At the DFT (PBEsol) level, Fe2PtNi (P2/m) shows a density of 12.43 g/cm³, a mean distance to the nearest neighbour of 2.560 Å, a lattice constant a of 4.399 Å, a lattice constant b of 2.621 Å, a lattice constant c of 4.461 Å and a β of the conventional cell of 108.4 °. At the DFT (PBE) level, B1 scandium arsenide shows a Poisson's ratio (Hill average) of 0.241, a longitudinal speed of sound in a polycrystal of 5.718 km/s, a transverse speed of sound in a polycrystal of 3.340 km/s and an elastic Debye temperature of 401.8 K. According to WC, Co6HgSn (R-3m) has a density of states within about 0.2 eV of the Fermi level of 1.405 states/eV per atom, a spin polarisation near the Fermi level of -69.87 % and a largest spin moment on one atom of 1.749 μB. According to DFT (r2SCAN), a sheet of GeSb2S4 (-0.5% biaxial strain in its plane) (remark: doubtful) has an electron affinity of 4.67 eV. At the rev-vdW-DF2 level, Hf2Ta2TiSe10 (P3m1) shows a lattice constant a of 3.587 Å, a lattice constant c of 30.79 Å, a density of 7.533 g/cm³ and a mean distance to the nearest neighbour of 2.623 Å. According to PBE+D3(BJ), ordered Ga0.5Al0.5BN2 (P3m1) (at 8 GPa) has a volume of 9.1 Å³ per atom. According to DFT (PBEsol), ordered Cd0.5Zn0.5SnO3 (R3) has a mean electron effective mass of 0.18 electron masses. According to DFT (r2SCAN), ordered Ba0.5Ca0.5TiO3 (P4/mmm) (+4.5% biaxial strain in the (110) plane, other dimensions held) has an energy relative to the unstrained cell of 59.12 meV/atom and a mean in-plane stress, positive in tension of 16.04 GPa. At the MEAM (force field) level, TiN (P63/mmc) (+1% uniaxial strain along [11-20]) shows an energy relative to the unstrained cell of 1.964 meV/atom and a uniaxial stress, positive in tension of 6.413 GPa. According to r2SCAN+D3(BJ), gamma-gallium selenide (R3m) (-1.2% biaxial strain in the (0001) plane) (remark: without LO-TO splitting) has a highest zone-center phonon frequency of 319 cm⁻¹. In the lab, unstrained GaSe (γ, R3m) shows a highest zone-centre phonon of 307.4 cm⁻¹ (single crystal, 298 K, A1 mode, Raman scattering). At the MS2 level, V2TaNbO8 (C2/m) (remark: doubtful: it includes the strain energy of another functional's geometry) shows a formation energy of -2.71 eV per atom. According to HSE06@PBE, Ba2YTaO6 (P4/mmm) (-2% uniaxial strain along [110]) has a calculated smallest direct gap of 4.293 eV. Measurements on unstrained Ba2YTaO6 (Fm-3m) find a band gap of 4.6 eV (powder, diffuse reflectance).